First-principles data

| Compound | Symmetry | System | lab value | Functional | Remark | Result |
|---|---|---|---|---|---|---|
| PdRh<sub>4</sub>Ta<sub>5</sub>(110) | #123 | slab thickness = 8.0 Å | - | r²SCAN+SOC | - | density of states within about 0.2 eV of the Fermi level 0.942 states/eV per atom |
| SnPbO<sub>3</sub> | #161 | - | SnPbO3 (Fd-3m): band gap 2.8 eV (powder, UV-vis diffuse reflectance) | mBJ | - | theoretical band gap 2.71 eV |
| Ir<sub>2</sub>Mo(001) | #141 | slab thickness = 11.5 Å | - | r²SCAN | - | work function 5.07 eV |
| PdSrSb | #194 | - | - | r²SCAN | - | lattice constant a 4.548 Å; lattice constant c 18.27 Å |
| orthorhombic RuB<sub>2</sub> | - | boron-site carbon, 1/16 substitution | - | GGA-PBEsol | - | substitution energy 1.98 eV |
| Ta4NbC4 | I4/m | (001) surface, 4.4 Å film | - | HISS+SOC | doubtful: it includes the strain energy of another functional's geometry | surface energy 2.27 J/m2 |
| ZnSc<sub>3</sub>O | #176 | - | - | optB88-vdW | - | density of states within about 0.4 eV of the Fermi level 0.857 states/eV per atom |
| Ga6AlP5As2 | Cm | neutral As vacancy (site 1 of 2), 42-atom cell | - | r²SCAN | - | net spin moment of the cell 1 μB; largest spin moment on one atom 0.190 μB |
| Ni6Zn2C | Fm-3m | (111) surface, 8.3 Å film | - | r²SCAN+rVV10 | doubtful | density of states within about 0.2 eV of the Fermi level 0.645 states/eV per atom |
| MoYN<sub>3</sub>(010) | #40 | slab thickness = 14.4 Å | - | r²SCAN | - | electron affinity 3.41 eV |
| ordered Hf<sub>0.25</sub>Zr<sub>0.5</sub>Ti<sub>0.25</sub>S<sub>2</sub> | #6 | - | - | HISS | - | theoretical smallest direct gap 1.988 eV; hole mass (harmonic mean over directions) 0.465 m_e |
| IrSr<sub>2</sub>(110) | #225 | slab thickness = 10.1 Å | - | HSE06 | - | density of states within about 0.2 eV of the Fermi level 0.761 states/eV per atom |
| Ga<sub>2</sub>Te<sub>5</sub> | #36 | - | - | r²SCAN+D3(BJ) | - | mean electron mass 0.30 m_e |
| SnPtRhSc | #119 | - | - | AM05 | - | density of states within about 0.4 eV of the Fermi level 0.507 states/eV per atom |
| AlIn<sub>2</sub>ScO<sub>6</sub> | #146 | neutral indium on the aluminum site, relative to the pure elements, supercell of 40 atoms | - | GGA-PBEsol | - | defect formation energy 3.89 eV |
| ZnSe(11-20) | #160 | slab thickness = 10.0 Å | ZnSe (F-43m): surface energy 0.6 J/m² ((110) face, fracture energy, fracture experiments) | r²SCAN+SOC | doubtful: it includes the strain energy of another functional's geometry | surface energy 0.40 J/m2 |
| Ni<sub>2</sub>Pd<sub>3</sub>CoFe<sub>2</sub> | #160 | nickel-site lithium (next to 3 Fe, 6 Ni and 3 Pd), Li doping level: 12.5% | - | MGGAC | - | density of states within about 0.4 eV of the Fermi level 0.802 states/eV per atom; spin polarisation near the Fermi level -58.69 %; net spin moment of the cell 39.99 μB; largest spin moment on one atom 3.110 μB |
| Al<sub>5</sub>CuRu<sub>4</sub> | - | (110) slab, slab thickness ca. 9 Å, Miller indices {310} in the underlying cubic lattice, Ni substitution at the outermost Ru positions | - | HSE12s | - | theoretical band gap 0.00 eV |
| Zr6MnPb2 | P-62m | - | - | GGA-PBEsol | - | theoretical band gap 0.00 eV |
| In<sub>2</sub>CaAs<sub>2</sub>O<sub>7</sub> | #155 | arsenic-site iridium, 1/6 substitution | - | GGA-PBEsol | - | lattice constant a 5.376 Å; lattice constant c 24.73 Å; mean distance from the doped site to its 3 nearest neighbours 1.835 Å; change in volume per atom -1.067 % |
| Al<sub>3</sub>Cu<sub>2</sub>CoZrScLi | #6 | - | - | r²SCAN+rVV10 | doubtful: the cell and its end members may not have kept one structure | energy of mixing from Sc2ZrCoCu2Al3 and Li2ZrCoCu2Al3 in the Amm2 structure 27.93 meV/atom |
| Pd<sub>4</sub>Cr(001) | #87 | slab thickness = 7.7 Å | - | r²SCAN | not the ground state | mean distance to the nearest neighbour 2.706 Å; distance between the film's outermost nuclei 5.791 Å; shortest distance between two atoms 2.697 Å |
| RuSrO<sub>3</sub> | #140 | - | RuSrO3 (Pnma): ordered moment 1.4 μB (for Ru, neutron powder diffraction) | AM05 | - | density of states within about 0.4 eV of the Fermi level 0.598 states/eV per atom; spin polarisation near the Fermi level -13.22 %; largest spin moment on one atom 1.092 μB |
| VMgN<sub>2</sub>(10-10) | #166 | slab thickness = 4.2 Å | - | r²SCAN+D3(BJ)-ATM | doubtful: it includes the strain energy of another functional's geometry | surface energy 3.38 J/m2 |